Simulation summary

Task: estimate the PBEsol result for YPd5Al2 [I4/mmm].
Answer: atomic volume 15 Å^3/atom

Q: What does HSE06 give for Mn2Fe2Pd3 [Imm2, #44]?
A: The net magnetic moment μ is 2.0 μB per atom.

In the lab, Te0.4Se0.6 (alloy, P3121) shows a band gap of 1.25 eV (film, transmittance and reflectance).
Task: estimate the HSE06+D3(BJ) result for Se3Te2 [Cc, #9] (+3.6% (001) biaxial strain).
Answer: calculated bandgap 1.6 eV

As measured, unstrained NbAl3 (tI8 (Al3Ti type), I4/mmm) has a band gap of 0 eV (a metal, no gap).
Task: estimate the revTPSS result for D022 NbAl3 (under biaxial strain of +2% in the (110) plane, other dimensions fixed).
Answer: calculated bandgap 0.0 eV

Task: estimate the PBEsol result for Hf5Os4Co [P4/mmm, #123] (under biaxial strain of +3% in the (001) plane, other dimensions fixed).
Answer: nearest-neighbor distance averaged over all atoms 2.823 Å, distance from cobalt to the closest atom in its first coordination shell 2.794 Å and maximum distance from Co to its first-shell neighbors 2.794 Å

Q: What does r2SCAN give for CoPt2Cu2 [P-3m1, #164] (ε = +2.4% along [0001], all other strain components zero)?
A: The density of electronic states g(E) within roughly 0.2 eV on either side of the Fermi level is 0.672 states/eV per atom, the degree of spin polarisation around E_F is -48.84 %, the largest atomic spin magnetic moment is 2.093 μ_B, the energy difference ΔE with respect to the unstrained lattice is 7.103 meV atom⁻¹ and the uniaxial stress (+ tensile, − compressive) is 7.204 GPa.

Task: estimate the optB88-vdW result for PbSnS2 [Amm2, #38].
Answer: conduction-band effective mass 0.22 mₑ

Task: estimate the r2SCAN+D3(BJ) result for C10H10Cl2CdN6O2 [P-1] (at 3 GPa).
Answer: atomic volume 9 Å^3/atom